Calculated properties

- BrO4Sb3 (#123): HSE06 theoretical E_gap 1.52 eV
- Ag2O4SiZn (#7), ε = +1% along [001], all other strain components zero: HSE12 theoretical E_gap 2.74 eV
- ScGa2AlN4 (P3m1), -4.5% biaxial strain in the (0001) plane, other dimensions held: HSE06 theoretical E_gap 3.79 eV
- Mg3N3Ta (#63), ε_biax = -1% in the (100) plane: LDA theoretical E_gap 0.00 eV
- BaBrHS (#186), with the lattice vectors of BaHSI: DD-r2SCANH theoretical E_gap 6.50 eV
- GaAl3PAs3 (P3m1): MS2 theoretical E_gap 1.67 eV
- Mg3O7Zn4 (#160), ε_biax = +2% in the (0001) plane: HISS theoretical E_gap 3.84 eV
- CoGaMn2 (#216), ε_biax = +1.2% in the (001) plane: AM05 theoretical E_gap 0.00 eV [experiment: unstrained CoGaMn2 (F-43m): band gap 0 eV (metallic, no gap)]
- CdIn4P4S (#160): PBE0 theoretical E_gap 1.91 eV
- BrCl5GeRb2 (#107): HSE06 theoretical E_gap 3.08 eV
- PtV5 (#65): LDA theoretical E_gap 0.00 eV
- Mg2O4Si (#122): PBEsol+D3(BJ) theoretical E_gap 4.42 eV [experiment: Mg2O4Si (forsterite, Pnma): band gap 8.8 eV (298 K, approximate value)]
- CoNbSi (#189): HISS theoretical E_gap 0.00 eV
- Al2NP (P3m1), +1.6% biaxial strain in the (11-20) plane, other dimensions held: LDA theoretical E_gap 0.00 eV
- As2O6Pb (#162), with the lattice vectors of CdAs2O6: HSE06 theoretical E_gap 3.01 eV
- TiCuB (P-3m1): LDA theoretical E_gap 0.00 eV
- AgCl6Ta (#148), under 1 GPa: HISS theoretical E_gap 3.78 eV
- HfSeTe (#164): HSE06 theoretical E_gap 0.00 eV
- CaPd4YZn2 (#187): HSE06 theoretical E_gap 0.00 eV
- BeMg2Te4Zn (#111): r²SCAN theoretical E_gap 2.36 eV
- BrSbSe (#36): LDA theoretical E_gap 0.81 eV [experiment: BrSbSe (SbSI type, Pnma): band gap 1.84 eV]
- C2Si3 (#8), ε_biax = -0.8% in the (001) plane: HSE06 theoretical E_gap 0.00 eV
- C2TaZr (#99): WC theoretical E_gap 0.00 eV
- AgPbSb (#216): HSE06 theoretical E_gap 0.00 eV